Calculated properties

## Pd6Si (P4/mmm)
PET-OMat-S (machine-learned potential) results
second-order elastic constant C44: 52.48 GPa
VRH Poisson's ratio: 0.364
aggregate compressional wave velocity V_P: 4.612 km/s
transverse wave speed c_T in a polycrystalline solid: 2.135 km/s
Θ_D (elastic): 287.5 K

## Hg2Zn2STe3 (R3m)
Stillinger-Weber (force field) results
second-order elastic constant C44: 17.77 GPa
VRH Poisson's ratio: 0.357
aggregate compressional wave velocity V_P: 3.258 km/s
transverse wave speed c_T in a polycrystalline solid: 1.537 km/s
Θ_D (elastic): 169.1 K

## Ta2W5 (R-3m)
PET-MAD-S 1.6 (machine-learned potential) results
second-order elastic constant C44: 97.67 GPa
VRH Poisson's ratio: 0.290
aggregate compressional wave velocity V_P: 4.276 km/s
transverse wave speed c_T in a polycrystalline solid: 2.325 km/s
Θ_D (elastic): 303.7 K

## GaAl4BAs6 (P3m1)
GFN1-xTB (tight binding) results
second-order elastic constant C44: 25.36 GPa
VRH Poisson's ratio: 0.323
empirical Vickers hardness estimate: 4.531 GPa
aggregate compressional wave velocity V_P: 5.176 km/s
transverse wave speed c_T in a polycrystalline solid: 2.647 km/s
Θ_D (elastic): 322.0 K

## AgMnF3 (Pm-3m)
PBEsol results
second-order elastic constant C44: 11.59 GPa
maximum local spin moment: 4.295 Bohr magnetons
VRH Poisson's ratio: 0.405
aggregate compressional wave velocity V_P: 4.467 km/s
transverse wave speed c_T in a polycrystalline solid: 1.788 km/s
Θ_D (elastic): 252.4 K

## LiCu3 (Pm-3m)
PBEsol results
second-order elastic constant C44: 68.77 GPa
VRH Poisson's ratio: 0.328
aggregate compressional wave velocity V_P: 4.816 km/s
transverse wave speed c_T in a polycrystalline solid: 2.438 km/s
Θ_D (elastic): 359.6 K

## La2LuAg (I4/mmm)
MACE-MPA-0 (machine-learned potential) results
second-order elastic constant C44: 24.93 GPa
VRH Poisson's ratio: 0.249
aggregate compressional wave velocity V_P: 2.767 km/s
transverse wave speed c_T in a polycrystalline solid: 1.599 km/s
Θ_D (elastic): 169.7 K

## Rh4CoAl5 (P4/mmm)
SevenNet-0 (machine-learned potential) results
second-order elastic constant C44: 61.21 GPa
VRH Poisson's ratio: 0.384
aggregate compressional wave velocity V_P: 5.735 km/s
transverse wave speed c_T in a polycrystalline solid: 2.486 km/s
Θ_D (elastic): 353.7 K

## SiSe2 (P-3m1), keeping the SiS2 lattice
rVV10 results
second-order elastic constant C44: 19.64 GPa
VRH Poisson's ratio: 0.307

## Zr3O (P6322)
SevenNet-0 (machine-learned potential) results
second-order elastic constant C44: 35.10 GPa
VRH Poisson's ratio: 0.364
aggregate compressional wave velocity V_P: 4.656 km/s
transverse wave speed c_T in a polycrystalline solid: 2.155 km/s
Θ_D (elastic): 274.4 K

## V2FePd5 (P-4m2)
MACE-MPA-0 (machine-learned potential) results
second-order elastic constant C44: 104.9 GPa
VRH Poisson's ratio: 0.308
aggregate compressional wave velocity V_P: 5.059 km/s
transverse wave speed c_T in a polycrystalline solid: 2.665 km/s
Θ_D (elastic): 364.6 K

## SrY2Cl8 (P4/mmm)
SevenNet-l3i5 (machine-learned potential) results
second-order elastic constant C44: 8.39 GPa
VRH Poisson's ratio: 0.309
aggregate compressional wave velocity V_P: 4.351 km/s
transverse wave speed c_T in a polycrystalline solid: 2.289 km/s
Θ_D (elastic): 251.8 K

## ScCr2AlO6 (R3)
PBEsol results
second-order elastic constant C44: 125.3 GPa
maximum local spin moment: 2.520 Bohr magnetons
VRH Poisson's ratio: 0.294
aggregate compressional wave velocity V_P: 8.895 km/s
transverse wave speed c_T in a polycrystalline solid: 4.802 km/s
Θ_D (elastic): 746.9 K

## rhombohedral LaAlO3 (R-3c)
HSE06 results
remark: doubtful: the cell is unstable against strain in DFT
second-order elastic constant C44: 112.6 GPa
VRH Poisson's ratio: 0.298
aggregate compressional wave velocity V_P: 6.996 km/s
transverse wave speed c_T in a polycrystalline solid: 3.751 km/s
Θ_D (elastic): 563.8 K
lab value: C44 121 GPa (Brillouin scattering and ultrasound)

## Sn2Hg2SeTe3 (R-3m)
PET-MAD-S 1.6 (machine-learned potential) results
second-order elastic constant C44: 5.47 GPa
VRH Poisson's ratio: 0.432
aggregate compressional wave velocity V_P: 2.609 km/s
transverse wave speed c_T in a polycrystalline solid: 0.901 km/s
Θ_D (elastic): 99.15 K

## PuZn2 (P6/mmm)
SevenNet-l3i5 (machine-learned potential) results
remark: doubtful: it relaxed to a cell whose proportions differ from the given one's by over 8%
second-order elastic constant C44: 44.23 GPa
VRH Poisson's ratio: 0.326
aggregate compressional wave velocity V_P: 3.687 km/s
transverse wave speed c_T in a polycrystalline solid: 1.872 km/s
Θ_D (elastic): 233.3 K

## Lu3Ru2Pt (P4/mmm)
MACE-MPA-0 (machine-learned potential) results
second-order elastic constant C44: 39.10 GPa
VRH Poisson's ratio: 0.318
aggregate compressional wave velocity V_P: 3.765 km/s
transverse wave speed c_T in a polycrystalline solid: 1.946 km/s
Θ_D (elastic): 244.0 K

## SrPbZn2Cl8 (I-4)
PET-OMat-S (machine-learned potential) results
second-order elastic constant C44: 9.50 GPa
VRH Poisson's ratio: 0.348
aggregate compressional wave velocity V_P: 3.573 km/s
transverse wave speed c_T in a polycrystalline solid: 1.725 km/s
Θ_D (elastic): 194.1 K

## Fe7Rh3PdNi3 (P4mm)
PET-OMat-S (machine-learned potential) results
second-order elastic constant C44: 121.0 GPa
VRH Poisson's ratio: 0.257
aggregate compressional wave velocity V_P: 5.315 km/s
transverse wave speed c_T in a polycrystalline solid: 3.039 km/s
Θ_D (elastic): 435.5 K

## Ni2CoSi (F-43m)
HSEsol results
second-order elastic constant C44: 131.1 GPa
VRH Poisson's ratio: 0.388

## Sc2Al2GaN5 (R-3m)
PET-OMat-S (machine-learned potential) results
second-order elastic constant C44: 104.2 GPa
VRH Poisson's ratio: 0.256
aggregate compressional wave velocity V_P: 8.938 km/s
transverse wave speed c_T in a polycrystalline solid: 5.122 km/s
Θ_D (elastic): 787.8 K

## TaCr2AlC2 (P63/mmc)
PET-OMat-S (machine-learned potential) results
second-order elastic constant C44: 106.0 GPa
VRH Poisson's ratio: 0.239
aggregate compressional wave velocity V_P: 6.070 km/s
transverse wave speed c_T in a polycrystalline solid: 3.556 km/s
Θ_D (elastic): 519.0 K

## AuCd4 (I4/m), keeping the AuAg4 lattice
SevenNet-l3i5 (machine-learned potential) results
second-order elastic constant C44: 13.35 GPa
VRH Poisson's ratio: 0.448
aggregate compressional wave velocity V_P: 3.640 km/s
transverse wave speed c_T in a polycrystalline solid: 1.117 km/s
Θ_D (elastic): 144.3 K

## RbFeF6 (R-3), keeping the KFeF6 lattice
PBEsol results
second-order elastic constant C44: 5.79 GPa
maximum local spin moment: 2.293 Bohr magnetons
VRH Poisson's ratio: 0.312
aggregate compressional wave velocity V_P: 3.228 km/s
transverse wave speed c_T in a polycrystalline solid: 1.687 km/s
Θ_D (elastic): 233.8 K

## HfPdAg (I4mm)
MACE-MPA-0 (machine-learned potential) results
second-order elastic constant C44: 62.35 GPa
VRH Poisson's ratio: 0.346

## Ru2NiGeSi2 (P4/mmm)
SevenNet-l3i5 (machine-learned potential) results
second-order elastic constant C44: 29.99 GPa
VRH Poisson's ratio: 0.413
aggregate compressional wave velocity V_P: 5.588 km/s
transverse wave speed c_T in a polycrystalline solid: 2.153 km/s
Θ_D (elastic): 310.3 K

## Hf2RhAu3 (P4mm)
PET-MAD-S 1.6 (machine-learned potential) results
second-order elastic constant C44: 67.08 GPa
VRH Poisson's ratio: 0.360

## HfAlS2 (R-3m), keeping the HfInS2 lattice
MACE-MPA-0 (machine-learned potential) results
remark: doubtful: a control may not isolate what it is meant to, or may not be quite as described
second-order elastic constant C44: 1.81 GPa

## YMn2P2 (I4/mmm)
MACE-MPA-0 (machine-learned potential) results
second-order elastic constant C44: 82.66 GPa
VRH Poisson's ratio: 0.266
aggregate compressional wave velocity V_P: 6.367 km/s
transverse wave speed c_T in a polycrystalline solid: 3.595 km/s
Θ_D (elastic): 490.3 K

## In3Lu4Ga (P4/mmm)
PET-OMAD-S (machine-learned potential) results
second-order elastic constant C44: 46.37 GPa
VRH Poisson's ratio: 0.297
aggregate compressional wave velocity V_P: 3.301 km/s
transverse wave speed c_T in a polycrystalline solid: 1.773 km/s
Θ_D (elastic): 206.6 K

## CeMnCuGe2 (I-4m2)
MACE-MPA-0 (machine-learned potential) results
second-order elastic constant C44: 57.93 GPa
VRH Poisson's ratio: 0.252
aggregate compressional wave velocity V_P: 4.529 km/s
transverse wave speed c_T in a polycrystalline solid: 2.607 km/s
Θ_D (elastic): 328.2 K

## GeBi2Sb2Se7 (P-3m1)
LDA results
second-order elastic constant C44: 38.40 GPa
VRH Poisson's ratio: 0.233